Calculated properties

HSE06 run on LiScS2 in R-3m, -1% biaxial strain in the (0001) plane finished: computed smallest direct gap = 3.623 eV
TPSS run on AlScO3 in P3m1, trigonal, under 4.5 GPa pressure finished: computed smallest direct gap = 4.086 eV
GFN1-xTB (tight binding) run on GeSi5N8 in Pm, -3% biaxial strain in the (001) plane, other dimensions held finished: computed smallest direct gap = 4.643 eV
HSE03 run on LaLuIn2O6 in I-42m, tetragonal finished: computed smallest direct gap = 3.446 eV
r2SCAN run on layered α-LiAlO2, biaxial ε_∥ = +2.4%, (0001) plane finished: computed smallest direct gap = 6.802 eV
LDA run on Mg2AsI in R3m finished: computed smallest direct gap = 0.637 eV
PBEsol run on paraelectric LiTaO3 finished: computed smallest direct gap = 3.279 eV; vs measured: LiTaO3 (R3c): smallest direct gap = 4.9 eV (298 K)
PBE run on HfMoO5 in C2, monoclinic, under 4 GPa pressure finished: computed smallest direct gap = 1.906 eV
r2SCAN run on GaAlAsBi in I212121, orthorhombic, biaxial ε_∥ = +1%, (001) plane (remark: doubtful: the gap is so narrow that the bands may be crossed or inverted) finished: computed smallest direct gap = 0.145 eV
SCAN run on BaSrHfZrO6 in F-43m, cubic finished: computed smallest direct gap = 3.964 eV
HSE06@PBE run on MgZnO2 in P3m1, trigonal, -1.5% uniaxial strain parallel to [1-100] finished: computed smallest direct gap = 3.438 eV; vs measured: MgZnO2 (alloy, P63mc): band gap = 4.5 eV (film)
HSE06@PBE run on Zn6SeTe5 in P3m1, trigonal finished: computed smallest direct gap = 1.596 eV